Calculated properties

According to HSE06 hybrid DFT, a Bi dopant on a Pb site in a sheet of lead iodide (1 in every 12 substituted) has an ionization energy of 4.09 eV.
At the r2SCAN meta-GGA level, an O dopant on a Cl site (site 2 of 4) in BaCl₂F₂Mg [No. 8] (1 in every 8 substituted) shows a net spin moment of the cell of 1 μB and a largest spin moment on one atom of 0.671 μB.
According to DFT (PBE), Bi₂CuKO₆ [No. 155] has a volume of 14.4 Å³/atom.
At the DFT (PBE) level, the (1 0 0) facet of FeLaSi [No. 129] (12.1 Å thick) (remark: doubtful) shows a work function of 3.16 eV. In experiments on FeLaSi (P4/nmm), the work function is 3.2 eV (powder).
At the DFT (PBE) level, the (11-20) facet of AlCdInO₄ [No. 160] (5.0 Å thick) shows an ionization energy of 5.59 eV.
At the AM05 level, Cu3Au-type Pt₃Sc shows a density of states within about 0.2 eV of the Fermi level of 0.716 states/eV per atom and a mean Fermi velocity of 3.814 10⁵ m/s.
According to MACE-MPA-0 (machine-learned potential), the (0 1 0) facet of CoPW [No. 62] (3.7 Å thick) has a surface energy of 2.23 J/m2.
According to r²SCAN+rVV10, O₅TaV [No. 11] has a theoretical smallest direct gap of 2.117 eV.
At the DFT (PBEsol) level, the (001) surface of Ag [Fm-3m] (12.0 Å film) shows a work function of 4.40 eV. Measurements on it find a work function of 4.64 eV (fcc, single crystal, (001) face).
At the r²SCAN+D3(BJ) level, the (100) surface of Ag3Sn [Pmmn] (9.5 Å film) shows a work function of 4.53 eV.
According to PET-OMat-S (machine-learned potential), a neutral Cl vacancy in a sheet of CdCl2 (36-atom cell, Cd-rich) has a defect formation energy of 0.96 eV.
At the DFT-LDA level, the (1 0 1) facet of tetragonal indium monotelluride (8.3 Å thick) shows an ionization energy of 4.62 eV.